DFT results

When Pd2Ni5 (R-3m) (spins ferromagnetic) is calculated with PBEsol, the lattice constant a is 2.580 Å, the lattice constant c is 42.93 Å, the density is 10.19 g/cm³ and the mean distance to the nearest neighbour is 2.468 Å.

When tetragonal KSnClI2 (P4/mmm, tetragonal) (4 GPa) is calculated with PBE, the lattice constant a is 5.931 Å, the lattice constant c is 5.234 Å, the density is 4.032 g/cm³, the mean distance to the nearest neighbour is 3.024 Å and the mean distance from the K site to its 12 nearest neighbours is 4.035 Å.

When BiPd (P63/mmc) (+1.6% uniaxial strain along [1-100]) is calculated with PBEsol, the lattice constant a is 4.304 Å, the lattice constant c is 5.597 Å, the density is 11.82 g/cm³, the mean distance to the nearest neighbour is 2.817 Å, the shortest distance from Pd to its first shell of neighbours is 2.799 Å and the longest distance from Pd to its first shell of neighbours is 2.845 Å. In experiments on unstrained BiPd (sobolevskite, P63/mmc), a = 4.23, c = 5.69 Å and the density is 11.88 g/cm³ (X-ray density).

We ran PBEsol on trigonal AgAuCuBi (P3m1, trigonal) and found that its lattice constant a is 3.198 Å, its lattice constant c is 8.656 Å, its density is 12.50 g/cm³ and its mean distance to the nearest neighbour is 2.721 Å.

When MnP-type NiSi (Pnma) (+1% biaxial strain in the (001) plane) is calculated with PBE, the lattice constant a is 5.250 Å, the lattice constant b is 3.371 Å, the lattice constant c is 5.588 Å, the density is 5.828 g/cm³, the mean distance to the nearest neighbour is 2.296 Å and the shortest distance from Si to its first shell of neighbours is 2.296 Å. Measurements on NiSi (Pnma) find a = 5.175, b = 3.332, c = 5.609 Å (diffraction, on the paper's own axes). Measurements on unstrained NiSi (Pnma) find a density of 5.92 g/cm³.

When InGa4AsSb4 (R3m) (-2% biaxial strain in the (0001) plane) is calculated with PBEsol, the lattice constant a is 4.233 Å, the lattice constant c is 53.67 Å, the density is 5.717 g/cm³, the mean distance to the nearest neighbour is 2.602 Å, the shortest distance from As to its first shell of neighbours is 2.548 Å and the longest distance from As to its first shell of neighbours is 2.624 Å.

When monoclinic Sc4InN5 (C2/m, monoclinic) (biaxially strained by -1.6% in the (001) plane) is calculated with PBE, the lattice constant a is 10.49 Å, the lattice constant b is 3.179 Å, the lattice constant c is 7.902 Å, the density is 5.229 g/cm³, the mean distance to the nearest neighbour is 2.219 Å and the shortest distance from N to its first shell of neighbours is 2.197 Å.

We ran PBE on monoclinic TaNbO5 (Cm, monoclinic) and found that its lattice constant a is 8.599 Å, its lattice constant b is 6.743 Å, its lattice constant c is 5.845 Å, its density is 4.581 g/cm³, its mean distance to the nearest neighbour is 1.874 Å and its β of the conventional cell is 130.8 °.

When W2S3Te (Imm2) is calculated with PBE+D3(BJ), the lattice constant a is 3.234 Å, the lattice constant b is 25.82 Å, the lattice constant c is 5.559 Å, the density is 8.460 g/cm³ and the mean distance to the nearest neighbour is 2.458 Å.

When cinnabar-type HgO (biaxially strained by -0.75% in the (0001) plane) is calculated with PBE+D3(BJ), the lattice constant a is 3.622 Å, the lattice constant c is 8.861 Å, the density is 10.72 g/cm³, the mean distance to the nearest neighbour is 2.073 Å, the shortest distance from O to its first shell of neighbours is 2.073 Å and the longest distance from O to its first shell of neighbours is 2.073 Å. Measurements on unstrained HgO (trigonal, P3121) find a = 3.577, c = 8.681 Å and a density of 11.14 g/cm³.

When tetragonal GeSnSTe (P4/mmm, tetragonal) (8 GPa) is calculated with r2SCAN, the lattice constant a is 4.080 Å, the lattice constant c is 5.622 Å, the density is 6.227 g/cm³, the mean distance to the nearest neighbour is 2.811 Å, the shortest distance from Sn to its first shell of neighbours is 2.811 Å and the longest distance from Sn to its first shell of neighbours is 2.885 Å.

When AlB2-type YB2 (P6/mmm, hexagonal) (+0.75% [1-100] uniaxial strain) is calculated with PBEsol, the lattice constant a is 3.290 Å, the lattice constant c is 3.812 Å, the density is 5.158 g/cm³, the mean distance to the nearest neighbour is 2.155 Å, the shortest distance from B to its first shell of neighbours is 1.889 Å and the longest distance from B to its first shell of neighbours is 1.908 Å. Measurements on unstrained YB2 (AlB2 type, P6/mmm) find a = 3.304, c = 3.846 Å and a density of 5.07 g/cm³ (calculated from lattice constants, X-ray density).

When Cd2SnGeAs4 (C2) is calculated with r2SCAN, the lattice constant a is 8.575 Å, the lattice constant b is 11.68 Å, the lattice constant c is 6.064 Å, the density is 5.535 g/cm³ and the mean distance to the nearest neighbour is 2.523 Å.

When monoclinic RuRh3Co2 (C2/m, monoclinic) (biaxially strained by +2.4% in the (001) plane) is calculated with PBEsol, the lattice constant a is 4.648 Å, the lattice constant b is 8.021 Å, the lattice constant c is 4.446 Å, the density is 11.27 g/cm³, the mean distance to the nearest neighbour is 2.586 Å and the shortest distance from Ru to its first shell of neighbours is 2.571 Å.

We ran PBEsol on BiNb2Ge2Sb (P4mm) and found that its lattice constant a is 3.737 Å, its lattice constant c is 8.282 Å, its density is 9.501 g/cm³, its mean distance to the nearest neighbour is 2.756 Å, its shortest distance from Ge to its first shell of neighbours is 2.643 Å and its longest distance from Ge to its first shell of neighbours is 2.739 Å.

We ran r2SCAN on hexagonal TiMoN2 (P-6, hexagonal) (+1% [11-20] uniaxial strain) and found that its lattice constant a is 5.074 Å, its lattice constant c is 5.655 Å, its density is 6.739 g/cm³, its mean distance to the nearest neighbour is 2.009 Å, its shortest distance from Ti to its first shell of neighbours is 1.952 Å and its longest distance from Ti to its first shell of neighbours is 2.135 Å.

When rhombohedral Fe3Co2Pd2 (R3m, rhombohedral) (-2.4% [0001] uniaxial strain) is calculated with LDA, the lattice constant a is 2.599 Å, the lattice constant c is 41.83 Å, the density is 10.15 g/cm³, the mean distance to the nearest neighbour is 2.433 Å, the shortest distance from Fe to its first shell of neighbours is 2.346 Å and the longest distance from Fe to its first shell of neighbours is 2.599 Å.

We ran PBE on Co3PdTe4 (P2/m) (remark: doubtful) and found that its lattice constant a is 5.417 Å, its lattice constant b is 3.970 Å, its lattice constant c is 6.977 Å, its density is 8.785 g/cm³, its mean distance to the nearest neighbour is 2.616 Å and its β of the conventional cell is 91.39 °.

We ran PBE+D3(BJ) on trigonal WMoS4 (P-3m1, trigonal) (biaxially strained by +1.5% in the (0001) plane) and found that its lattice constant a is 3.198 Å, its lattice constant c is 24.07 Å, its density is 6.356 g/cm³, its mean distance to the nearest neighbour is 2.414 Å, its shortest distance from W to its first shell of neighbours is 2.417 Å and its longest distance from W to its first shell of neighbours is 2.417 Å.

We ran PBE+D3(BJ) on Ga4TeSe3 (P3m1) and found that its lattice constant a is 3.859 Å, its lattice constant c is 32.15 Å, its density is 5.153 g/cm³, its mean distance to the nearest neighbour is 2.492 Å, its shortest distance from Se to its first shell of neighbours is 2.503 Å and its longest distance from Se to its first shell of neighbours is 2.508 Å.

When tetragonal SnTi2HfO6 (P4/mmm, tetragonal) (6 GPa) is calculated with PBE, the lattice constant a is 3.678 Å, the lattice constant c is 8.308 Å, the density is 7.225 g/cm³, the mean distance to the nearest neighbour is 2.071 Å and the mean distance from the Ti site to its 6 nearest neighbours is 1.980 Å.

When tetragonal Fe3Ni2 (P4/mmm, tetragonal) (biaxially strained by +1.2% in the (001) plane) is calculated with PBE, the lattice constant a is 2.526 Å, the lattice constant c is 18.06 Å, the density is 8.208 g/cm³, the mean distance to the nearest neighbour is 2.519 Å, the shortest distance from Ni to its first shell of neighbours is 2.514 Å and the longest distance from Ni to its first shell of neighbours is 2.526 Å.

When hexagonal NbW4C5 (P-6m2, hexagonal) is calculated with PBEsol, the lattice constant a is 2.921 Å, the lattice constant c is 14.20 Å, the density is 14.06 g/cm³ and the mean distance to the nearest neighbour is 2.189 Å.

When rhombohedral Bi2RuFeO6 (R3, rhombohedral) (biaxially strained by -1% in the (0001) plane) is calculated with PBEsol, the lattice constant a is 5.562 Å, the lattice constant c is 13.54 Å, the density is 9.211 g/cm³, the mean distance to the nearest neighbour is 2.061 Å, the shortest distance from Fe to its first shell of neighbours is 1.963 Å and the longest distance from Fe to its first shell of neighbours is 2.103 Å.

When monoclinic V2W3C2N3 (Pm, monoclinic) (biaxially strained by +3% in the (001) plane) is calculated with LDA, the lattice constant a is 5.015 Å, the lattice constant b is 2.823 Å, the lattice constant c is 7.380 Å, the density is 12.15 g/cm³, the mean distance to the nearest neighbour is 2.146 Å and the shortest distance from W to its first shell of neighbours is 2.158 Å.

When orthorhombic Cd4ZnTe5 (Imm2, orthorhombic) (biaxially strained by -3% in the (001) plane) is calculated with PBE, the lattice constant a is 4.473 Å, the lattice constant b is 22.41 Å, the lattice constant c is 6.772 Å, the density is 5.642 g/cm³, the mean distance to the nearest neighbour is 2.770 Å and the shortest distance from Cd to its first shell of neighbours is 2.832 Å.

We ran PBE on Ru2Co4NiPt (P2/m) and found that its lattice constant a is 4.462 Å, its lattice constant b is 2.608 Å, its lattice constant c is 8.652 Å, its density is 11.56 g/cm³, its mean distance to the nearest neighbour is 2.546 Å and its β of the conventional cell is 99.28 °.

When monoclinic Ta3Nb5N8 (Pm, monoclinic) is calculated with PBEsol, the lattice constant a is 5.112 Å, the lattice constant b is 5.530 Å, the lattice constant c is 5.911 Å, the density is 11.13 g/cm³, the mean distance to the nearest neighbour is 2.185 Å and the β of the conventional cell is 90.01 °.

We ran PBE on tetragonal Na2TaNbO6 (P4/mmm, tetragonal) (biaxially strained by -2% in the (001) plane) and found that its lattice constant a is 3.896 Å, its lattice constant c is 8.006 Å, its density is 5.683 g/cm³, its mean distance to the nearest neighbour is 2.119 Å, its shortest distance from Ta to its first shell of neighbours is 1.948 Å and its longest distance from Ta to its first shell of neighbours is 2.008 Å.

We ran PBE on MnFeAs2O6 (Cm) and found that its lattice constant a is 5.853 Å, its lattice constant b is 5.559 Å, its lattice constant c is 8.248 Å, its density is 4.434 g/cm³, its mean distance to the nearest neighbour is 1.861 Å and its β of the conventional cell is 95.47 °.

We ran rev-vdW-DF2 on trigonal Ge2SbAuTe5 (P3m1, trigonal) (biaxially strained by -2% in the (0001) plane) and found that its lattice constant a is 4.160 Å, its lattice constant c is 16.36 Å, its density is 7.464 g/cm³, its mean distance to the nearest neighbour is 2.924 Å, its shortest distance from Ge to its first shell of neighbours is 2.923 Å and its longest distance from Ge to its first shell of neighbours is 2.998 Å.

We ran r2SCAN on monoclinic Ge2SeTe (Cm, monoclinic) (biaxially strained by +2% in the (010) plane) and found that its lattice constant a is 7.809 Å, its lattice constant b is 4.027 Å, its lattice constant c is 7.129 Å, its density is 5.485 g/cm³, its mean distance to the nearest neighbour is 2.676 Å and its shortest distance from Se to its first shell of neighbours is 2.634 Å.